First-principles data

Q: What does PET-OMat-S (machine-learned potential) give for ScTlSe2 [R-3m] (-2.4% [0001] uniaxial strain) (remark: without LO-TO splitting)?
A: The highest Γ-point phonon frequency is 251 1/cm.

Task: estimate the Stillinger-Weber (force field) result for a two-dimensional structure of WSSe (biaxial strain ε∥ = +1.6%) (remark: without LO-TO splitting).
Answer: highest Γ-point phonon frequency 483 1/cm

Task: estimate the PBE+D3(BJ) result for strontium hydride iodide [P4/nmm] (remark: without LO-TO splitting).
Answer: highest Γ-point phonon frequency 883 1/cm

Q: What does DFT (r2SCAN) give for strontium digallide [P6/mmm] (ε = +1.6% along [1-100], all other strain components zero) (remark: without LO-TO splitting)?
A: The highest Γ-point phonon frequency is 217 1/cm.

Task: estimate the DFT (PBEsol) result for a sheet of H2FeO2 (-1% biaxial strain in its plane) (remark: without LO-TO splitting).
Answer: highest Γ-point phonon frequency 3655 1/cm

Task: estimate the PET-MAD-S 1.6 (machine-learned potential) result for AuAlPt2F12 [P-1] (remark: without LO-TO splitting).
Answer: highest Γ-point phonon frequency 626 1/cm

Task: estimate the SevenNet-0 (machine-learned potential) result for AgAuSe [Cmcm] (remark: without LO-TO splitting).
Answer: highest Γ-point phonon frequency 187 1/cm

Task: estimate the MACE-MPA-0 (machine-learned potential) result for ordered In0.5Ga0.5As0.5P0.5 [Pmm2] (remark: without LO-TO splitting).
Answer: highest Γ-point phonon frequency 309 1/cm

Q: What does SevenNet-l3i5+D3(BJ) (machine-learned potential) give for a two-dimensional structure of vanadium disulfide (biaxial strain ε∥ = +1%) (remark: without LO-TO splitting)?
A: The highest Γ-point phonon frequency is 466 1/cm.

Task: estimate the EAM (force field) result for CoPt [Pm-3m] (lattice fixed to that of CoFe) (remark: without LO-TO splitting).
Answer: highest Γ-point phonon frequency 267 1/cm

Task: estimate the DFT (PBEsol) result for copper aluminum telluride [P3m1] (ε_biax = +1% in the (0001) plane) (remark: without LO-TO splitting).
Answer: highest Γ-point phonon frequency 354 1/cm

Measurements on Cu2O (Pn-3m) find a highest zone-centre phonon of 79 meV (Γ4- (Γ15-) mode).
Task: estimate the PET-OMAD-S+D3(BJ) (machine-learned potential) result for cuprite dicopper oxide (remark: without LO-TO splitting).
Answer: highest Γ-point phonon frequency 684 1/cm

Measurements on Sb2Te3 (R-3m) find a highest zone-centre phonon of 165 cm⁻¹ (rhombohedral, Raman spectroscopy).
Q: What does PET-OMAD-S+D3(BJ) (machine-learned potential) give for antimony tritelluride [R-3m] (remark: without LO-TO splitting)?
A: The highest Γ-point phonon frequency is 163 1/cm.

When unstrained MgF2 (rutile, P42/mnm) is measured, the highest zone-centre phonon is 511.2 cm⁻¹ (single crystal, 300 K, Raman spectroscopy).
Task: estimate the DFT (PBEsol) result for tetragonal magnesium fluoride (-1.5% [100] uniaxial strain) (remark: without LO-TO splitting).
Answer: highest Γ-point phonon frequency 510 1/cm

Q: What does SevenNet-l3i5 (machine-learned potential) give for Mo3Al [Fm-3m] (remark: without LO-TO splitting)?
A: The highest Γ-point phonon frequency is 263 1/cm.

Task: estimate the DFT (r2SCAN) result for L12 NbRu3 [Pm-3m] (ε_biax = -1.6% in the (001) plane) (remark: without LO-TO splitting).
Answer: highest Γ-point phonon frequency 213 1/cm

Task: estimate the PET-OMat-S (machine-learned potential) result for Co3NiHf4 [Im-3m] (remark: without LO-TO splitting).
Answer: highest Γ-point phonon frequency 161 1/cm

As measured, unstrained BN (hexagonal, P63/mmc) has a highest zone-centre phonon of 1370 cm⁻¹ (Lorentz oscillator parameters from literature infrared data).
Q: What does rev-vdW-DF2 give for BN [Fmm2] (-2% uniaxial strain along [001]) (remark: without LO-TO splitting)?
A: The highest Γ-point phonon frequency is 1398 1/cm.

Q: What does DFT (PBEsol) give for Ba2S3 [I41md] (+4.5% uniaxial strain along [001]) (remark: without LO-TO splitting)?
A: The highest Γ-point phonon frequency is 467 1/cm.

Q: What does rev-vdW-DF2 give for B2NAs [P-6m2] (on the lattice of B2NP) (remark: doubtful; without LO-TO splitting)?
A: The highest Γ-point phonon frequency is 1373 1/cm.

Task: estimate the optB88-vdW result for wurtzite magnesium telluride (ε_biax = +1.5% in the (0001) plane) (remark: without LO-TO splitting).
Answer: highest Γ-point phonon frequency 256 1/cm

Q: What does PET-OMat-S (machine-learned potential) give for PtCu3Al [R3m] (remark: without LO-TO splitting)?
A: The highest Γ-point phonon frequency is 323 1/cm.

Task: estimate the Stillinger-Weber (force field) result for a two-dimensional structure of WSeTe (biaxial strain ε∥ = +1%) (remark: without LO-TO splitting).
Answer: highest Γ-point phonon frequency 343 1/cm

Q: What does DFT (PBEsol) give for In2NP [Pmc21] (remark: without LO-TO splitting)?
A: The highest Γ-point phonon frequency is 513 1/cm.

Task: estimate the DFT (PBEsol) result for ordered In0.5Ga0.25Al0.25Sb [P3m1] (ε_biax = -2.4% in the (0001) plane) (remark: without LO-TO splitting).
Answer: highest Γ-point phonon frequency 315 1/cm

When AlN (F-43m) is measured, the highest zone-centre phonon is 646 cm⁻¹ (film, infrared spectroscopic ellipsometry).
Task: estimate the DFT (r2SCAN) result for rock-salt aluminum nitride (remark: without LO-TO splitting).
Answer: highest Γ-point phonon frequency 475 1/cm

Q: What does MACE-MPA-0 (machine-learned potential) give for SrPbSn2O6 [P4/mmm] (remark: without LO-TO splitting)?
A: The highest Γ-point phonon frequency is 705 1/cm.

Task: estimate the DFT (LDA) result for SnMoS4 [P-6m2] (remark: without LO-TO splitting).
Answer: highest Γ-point phonon frequency 428 1/cm

Q: What does MACE-MPA-0 (machine-learned potential) give for SrCaTiSnO6 [Pmmm] (remark: without LO-TO splitting)?
A: The highest Γ-point phonon frequency is 781 1/cm.

Q: What does MACE-MPA-0 (machine-learned potential) give for TiNbCSi [R3m] (remark: without LO-TO splitting)?
A: The highest Γ-point phonon frequency is 546 1/cm.

Task: estimate the MACE-MPA-0 (machine-learned potential) result for W2TaGeSi5 [Cm] (remark: without LO-TO splitting).
Answer: highest Γ-point phonon frequency 372 1/cm

When InP (zinc blende, F-43m) at ambient pressure is measured, the highest zone-centre phonon is 302 cm⁻¹ (confocal micro-Raman).
Task: estimate the DFT (PBE) result for indium(III) phosphide [P63mc] (under 10 GPa pressure) (remark: without LO-TO splitting).
Answer: highest Γ-point phonon frequency 372 1/cm